Simulation summary

TPSS predicts that monoclinic PtMoSe2Te2 in Pm has a N(E) within ~0.2 eV of EF of 0.653 states/eV per atom.
DFT-PBEsol predicts that cubic CeOSe in F-43m has an average volume per atom of 20 Å3/atom.
DFT-PBE gives Ag2CuSn in P21/m (-1.2% biaxial strain in the (001) plane) an average volume per atom of 18 Å3/atom.
DFT-PBE gives MoReSn2S8 in Pmm2 (-0.5% uniaxial strain along [001]) a theoretical band-gap energy of 0.0 eV.
MACE-MPA-0 (machine-learned potential) gives Ba2CaTa3O9 in P4/mmm a C44 of 39.83 GPa.
DFT-PBE predicts that monoclinic Ce2TaPO8 in Cm has a highest spin magnetic moment among all atomic sites of 0.886 μ_B.
DFT-PBE predicts that cubic Fe22InC6 in Fm-3m has a highest spin magnetic moment among all atomic sites of 2.880 μ_B.
DFT-r2SCAN predicts that tetragonal ScInN2 in P4/mmm ([110] axis strained uniaxially by +1.2%) (remark: without LO-TO splitting) has a highest Γ-point phonon frequency of 532 cm-1.
r2SCAN+rVV10 gives Au in I4/mmm a N(E) within ~0.2 eV of EF of 0.267 states/eV per atom, an average Fermi velocity of 14.61 10⁵ m/s, a C11 of 148.9 GPa, a C12 of 153.7 GPa, a C13 of 154.9 GPa and a C33 of 224.1 GPa.
SevenNet-0 (machine-learned potential) gives monoclinic PdAu4Cu3Sn4 in C2/m (uniaxially strained by -3.6% along [001], zero transverse strain) a strain energy of 9.184 meV atom⁻¹ and an axial stress under uniaxial loading (tensile positive) of -4.518 GPa.
Experiment gives unstrained TaN (P-6m2) a volume of 10.78 Å³/atom (diffraction). MACE-MPA-0 (machine-learned potential) predicts that WC-type tantalum(III) nitride ((0001) in-plane biaxial strain of -1%) has an average volume per atom of 11 Å3/atom.
DFT-PBEsol gives orthorhombic Ti3WSi8 in Amm2 an average volume per atom of 14 Å3/atom.